Simulation summary

crystal & symmetry & functional & shear modulus [GPa] & E [GPa] & experimental value \\
\hline
monoclinic GeAs & - & r2SCAN+D4 & 24 & 57 & - \\
monoclinic Ge1 Ni1 Y2 & P2$_1$/m & r²SCAN & 45 & 113 & - \\
triclinic Ba24 Mn1 Mo7 O48 & P1 & r²SCAN & 39 & 103 & - \\
triclinic Lu8 O32 Ti1 Y7 & P1 & r²SCAN & 61 & 163 & - \\
monoclinic Ca4 N4 Si1 & P2$_1$/c & r²SCAN & 49 & 126 & - \\
Mo2Ga2C & P63/mmc & GGA-PBEsol & 92 & 233 & - \\
Ba5Sc6O14 & Cmc21 & r²SCAN & 17 & 48 & - \\
orthorhombic Gd1 Lu1 O3 & Pnma & r²SCAN & 74 & 192 & - \\
Zr2(CN2)N2 & P-3m1 & r2SCAN+rVV10 & 26 & 75 & - \\
trigonal Dy3 Se2 Sn1 & P$\bar{3}$m1 & r2SCAN+rVV10 & 40 & 102 & - \\
triclinic Cr8 Cu7 O32 Zn1 & P$\bar{1}$ & r2SCAN+U & 40 & 104 & - \\
orthorhombic Au3 In5 La2 & Cmc2$_1$ & r²SCAN & 33 & 87 & - \\
hexagonal Cd1 Mg14 Zr1 & P$\bar{6}$m2 & r²SCAN & 23 & 58 & - \\
trigonal Fe2 Si3 & P$\bar{3}$m1 & r²SCAN & 118 & 302 & - \\
hexagonal Cu2 Si1 & P$\bar{6}$2m & r²SCAN & 41 & 113 & - \\
orthorhombic Ag24 Pd1 Sn7 & Imm2 & r²SCAN & 27 & 73 & - \\
tetragonal Ba1 Cr1 N2 & P4/nmm & r²SCAN & 44 & 117 & - \\
monoclinic Fe1 Ga1 Mn4 & Cm & r²SCAN & 63 & 154 & - \\
zeta-Cu$_{10}$Sb$_3$ & - & r²SCAN & 36 & 98 & - \\
hexagonal Ge3 Sb3 Sc10 & P$\bar{6}$2m & r2SCAN+rVV10 & 60 & 146 & - \\
rhombohedral As2 Hf1 Sr1 & R$\bar{3}$m & r²SCAN & 51 & 124 & - \\
triclinic Ge15 S48 Si16 Zn1 & P1 & r2SCAN+D4 & 13 & 31 & - \\
monoclinic HfO$_2$ & P2$_1$/c & r2SCAN+rVV10 & 105 & 266 & shear modulus = 109.2 GPa (powder, sonic resonance at room temperature), Young's modulus = 240 GPa (monoclinic, 298 K) \\
orthorhombic B1 O3 Y1 & Cmcm & r²SCAN & 102 & 256 & - \\
Ti5MoN6 & C2/m & GGA-PBEsol & 185 & 463 & - \\
orthorhombic Ga2 O5 Sr2 & Pbca & r²SCAN & 41 & 102 & - \\
rhombohedral As3 Pd4 Se5 & R3 & r²SCAN & 34 & 93 & - \\
rhombohedral C1 Ta3 & R$\bar{3}$m & r²SCAN & 52 & 146 & - \\
trigonal Co1 Cu1 Sn2 Zr2 & P3m1 & r²SCAN & 69 & 173 & - \\
orthorhombic Bi2 O1 Sr3 & Cmcm & r²SCAN & 22 & 54 & - \\
orthorhombic Cu1 Ge1 P1 S1 & Pca2$_1$ & r2SCAN+rVV10 & 47 & 119 & - \\
α-SrAl$_2$O$_4$ & - & r2SCAN+rVV10 & 49 & 124 & - \\